DFT results

WC gives Zr3Si3N8 in Pm an electron effective mass of 0.83 m_0.
MACE-MPA-0 (machine-learned potential) predicts that Ni2PCl in P-4m2 (+1% biaxial strain in the (001) plane) has a V/N of 16.8 A^3/atom.
PBEsol gives TlVO3 in Pbcm a lowest optical phonon frequency at Γ (imaginary shown as negative) of 22.26 cm-1.
SevenNet-l3i5 (machine-learned potential) gives Pb3ZrNb2O9 in Pm a bulk elastic modulus of 115 GPa.
PBE gives ordered Li3SeCl0.5I0.5 in P4/mmm, #123 an electron effective mass of 0.34 m_0.
rSCAN predicts that YSc2Al2N5 in R3m (remark: doubtful: it includes the strain energy of another functional's geometry) has a formation enthalpy of -1.74 eV/atom.
HSE03 gives KCoF3 in P4/mmm (at 6 GPa) a largest atomic spin magnetic moment of 2.762 Bohr magnetons. Experiment gives KCoF3 (P4/mmm) at ambient pressure an ordered moment of 3.33 μB (powder, for Co, neutron diffraction).
PBEsol gives C5Hf4Nb in I4/mmm, #139 a V/N of 11.9 A^3/atom.
PET-OMAD-S+D3(BJ) (machine-learned potential) gives Hf2S3Se in P3m1 (+3% biaxial strain in the (0001) plane) a V/N of 21.7 A^3/atom.
PBE+D3(BJ)+SOC gives rubidium tin bromide (RbSnBr3) in Pm-3m, #221 (-1% biaxial strain in the (111) plane) a theoretical direct gap Eg,dir of 0.212 eV.
PBEsol gives IrPtSi in Pm, #6 a formation enthalpy of -0.50 eV/atom.
PET-OMat-S (machine-learned potential) gives ordered Sn0.3125Ge0.3125Si0.375 in Cm, #8 (remark: without LO-TO splitting) a highest phonon wavenumber at q = 0 (without LO–TO splitting) of 394 cm-1.
PBEsol predicts that ordered Sn0.5Si0.5O2 in P2, #3 (+1.2% biaxial strain in the (100) plane) has a V/N of 14.2 A^3/atom.
PBE gives BaCaMn2O6 in P4/mmm (+1.5% biaxial strain in the (001) plane, other dimensions held) (remark: not the ground state) a largest atomic spin magnetic moment of 2.474 Bohr magnetons, an energy difference ΔE with respect to the unstrained lattice of 5.820 meV atom⁻¹ and an avg. in-plane stress (+ = tension) of 5.106 GPa.
PBEsol predicts that gadolinium cuprate (Gd2CuO4) in I4/mmm, #139 (remark: doubtful) has a near-Fermi-level density of states (DOS, window half-width ≈ 0.2 eV) of 0.110 states/eV per atom and a spin polarization ratio near the Fermi energy of 6.99 %.
optB86b-vdW predicts that NbW in Cmmm, #65 has a theoretical E_gap of 0.00 eV.